Ta2O5 in Pmmn | Boltzmann equation in r2SCAN | off-diagonal fraction κOD/κL at room temperature (BTE, r2SCAN) 4.67 % | lattice thermal conductivity anisotropy ratio κ_max/κ_min at room temperature (BTE, r2SCAN) 3.67 | κ_lat along the lowest-conductivity axis (T = 300 K, BTE, r²SCAN) 4.77 W m⁻¹ K⁻¹ | average phonon linewidth-to-frequency ratio at room temperature from the Boltzmann transport equation with r2SCAN 2.70 % | Tr(κL)/3 at room temperature from DFT (r2SCAN) and the Boltzmann transport equation 10.82 W m⁻¹ K⁻¹ | mean phonon thermal conductivity κph at room temperature and 20 nm grain size calculated with the r2SCAN functional 6.25 W m⁻¹ K⁻¹ [measured: Ta2O5 (phase not stated): thermal conductivity = 0.12 W/(m K) (cross-plane, 0.5-2.0 um sputtered film on silicon)]
MgZn3O4 in Cm | Boltzmann equation in r2SCAN | off-diagonal fraction κOD/κL at room temperature (BTE, r2SCAN) 0.63 % | lattice thermal conductivity anisotropy ratio κ_max/κ_min at room temperature (BTE, r2SCAN) 1.21 | κ_lat along the lowest-conductivity axis (T = 300 K, BTE, r²SCAN) 26.45 W m⁻¹ K⁻¹ | average phonon linewidth-to-frequency ratio at room temperature from the Boltzmann transport equation with r2SCAN 0.92 % | lattice thermal conductivity (κxx + κyy + κzz)/3 at room temperature in r2SCAN 28.39 W m⁻¹ K⁻¹
CdIn4Sb4Se in R3m | Boltzmann equation in r2SCAN | off-diagonal fraction κOD/κL at room temperature (BTE, r2SCAN) 1.57 % | average phonon linewidth-to-frequency ratio at room temperature from the Boltzmann transport equation with r2SCAN 1.66 %
As₂BaGa₂ in P2/m, no. 10 | Boltzmann equation in r2SCAN | off-diagonal fraction κOD/κL at room temperature (BTE, r2SCAN) 5.92 % | lattice thermal conductivity anisotropy ratio κ_max/κ_min at room temperature (BTE, r2SCAN) 1.60 | κ_lat along the lowest-conductivity axis (T = 300 K, BTE, r²SCAN) 2.45 W m⁻¹ K⁻¹ | average phonon linewidth-to-frequency ratio at room temperature from the Boltzmann transport equation with r2SCAN 1.35 % | Tr(κL)/3 at room temperature from DFT (r2SCAN) and the Boltzmann transport equation 3.17 W m⁻¹ K⁻¹
scheelite-type strontium molybdate | Boltzmann equation in r2SCAN | off-diagonal fraction κOD/κL at room temperature (BTE, r2SCAN) 7.45 % | lattice thermal conductivity anisotropy ratio κ_max/κ_min at room temperature (BTE, r2SCAN) 1.17 | κ_lat along the lowest-conductivity axis (T = 300 K, BTE, r²SCAN) 3.32 W m⁻¹ K⁻¹ | average phonon linewidth-to-frequency ratio at room temperature from the Boltzmann transport equation with r2SCAN 2.13 % | Tr(κL)/3 at room temperature from DFT (r2SCAN) and the Boltzmann transport equation 3.70 W m⁻¹ K⁻¹ | mean phonon thermal conductivity κph at room temperature and 20 nm grain size calculated with the r2SCAN functional 2.1 W m⁻¹ K⁻¹ [measured: thermal conductivity = 0.04 W/(cm K) (scheelite, single crystal, along a)]
lutetium arsenate in I4₁/a, no. 88 | Boltzmann equation in r2SCAN | off-diagonal fraction κOD/κL at room temperature (BTE, r2SCAN) 2.29 % | lattice thermal conductivity anisotropy ratio κ_max/κ_min at room temperature (BTE, r2SCAN) 1.52 | κ_lat along the lowest-conductivity axis (T = 300 K, BTE, r²SCAN) 6.83 W m⁻¹ K⁻¹ | average phonon linewidth-to-frequency ratio at room temperature from the Boltzmann transport equation with r2SCAN 1.07 % | Tr(κL)/3 at room temperature from DFT (r2SCAN) and the Boltzmann transport equation 9.22 W m⁻¹ K⁻¹ | mean phonon thermal conductivity κph at room temperature and 20 nm grain size calculated with the r2SCAN functional 3.54 W m⁻¹ K⁻¹
ordered MgTe₀.₅Se₀.₅ in R3m, no. 160 | Boltzmann equation in r2SCAN+rVV10 | off-diagonal fraction κOD/κL at room temperature (BTE, r2SCAN) 0.51 % | lattice thermal conductivity anisotropy ratio κ_max/κ_min at room temperature (BTE, r2SCAN) 1.25 | κ_lat along the lowest-conductivity axis (T = 300 K, BTE, r²SCAN) 10.34 W m⁻¹ K⁻¹ | average phonon linewidth-to-frequency ratio at room temperature from the Boltzmann transport equation with r2SCAN 0.85 % | r²SCAN+rVV10 κl,avg at room temperature 12.1 W m⁻¹ K⁻¹
CdCsLiTe₂ in I4̄m2, no. 119 | Boltzmann equation in r2SCAN+rVV10 | off-diagonal fraction κOD/κL at room temperature (BTE, r2SCAN) 3.00 % | lattice thermal conductivity anisotropy ratio κ_max/κ_min at room temperature (BTE, r2SCAN) 1.59 | κ_lat along the lowest-conductivity axis (T = 300 K, BTE, r²SCAN) 0.94 W m⁻¹ K⁻¹ | average phonon linewidth-to-frequency ratio at room temperature from the Boltzmann transport equation with r2SCAN 2.40 % | r²SCAN+rVV10 κl,avg at room temperature 1.31 W m⁻¹ K⁻¹
lithium niobite in P6₃/mmc, no. 194 | Boltzmann equation in r2SCAN | off-diagonal fraction κOD/κL at room temperature (BTE, r2SCAN) 1.00 % | lattice thermal conductivity anisotropy ratio κ_max/κ_min at room temperature (BTE, r2SCAN) 5.21 | κ_lat along the lowest-conductivity axis (T = 300 K, BTE, r²SCAN) 5.34 W m⁻¹ K⁻¹ | average phonon linewidth-to-frequency ratio at room temperature from the Boltzmann transport equation with r2SCAN 1.50 % | lattice thermal conductivity (κxx + κyy + κzz)/3 at room temperature in r2SCAN 20.33 W m⁻¹ K⁻¹
CuIn₃Sb₂Te₂ in P4̄m2, no. 115 | Boltzmann equation in r2SCAN+rVV10 | off-diagonal fraction κOD/κL at room temperature (BTE, r2SCAN) 1.07 % | lattice thermal conductivity anisotropy ratio κ_max/κ_min at room temperature (BTE, r2SCAN) 1.29 | κ_lat along the lowest-conductivity axis (T = 300 K, BTE, r²SCAN) 5.83 W m⁻¹ K⁻¹ | average phonon linewidth-to-frequency ratio at room temperature from the Boltzmann transport equation with r2SCAN 1.36 % | r²SCAN+rVV10 κl,avg at room temperature 6.97 W m⁻¹ K⁻¹
Bi₃ScSe₆ in P2₁/m, no. 11 | Boltzmann equation in r2SCAN+rVV10 | off-diagonal fraction κOD/κL at room temperature (BTE, r2SCAN) 37.91 % | lattice thermal conductivity anisotropy ratio κ_max/κ_min at room temperature (BTE, r2SCAN) 2.42 | κ_lat along the lowest-conductivity axis (T = 300 K, BTE, r²SCAN) 0.39 W m⁻¹ K⁻¹ | average phonon linewidth-to-frequency ratio at room temperature from the Boltzmann transport equation with r2SCAN 6.24 % | Tr(κL)/3 at room temperature from DFT (r2SCAN) and the Boltzmann transport equation 0.63 W m⁻¹ K⁻¹
clinosafflorite (cobalt diarsenide) | Boltzmann equation in r2SCAN | off-diagonal fraction κOD/κL at room temperature (BTE, r2SCAN) 0.58 % | lattice thermal conductivity anisotropy κ_max/κ_min at room temperature (r2SCAN) 1.44 | lowest directional κL at room temperature (r2SCAN) 21.59 W m⁻¹ K⁻¹ | mean phonon Γ/ω (r2SCAN, 300 K) 0.3 % | Tr(κL)/3 at room temperature from DFT (r2SCAN) and the Boltzmann transport equation 27.84 W m⁻¹ K⁻¹ [measured: thermal conductivity = 11.7 W/(m K) (polycrystal, 300 K, total thermal conductivity)]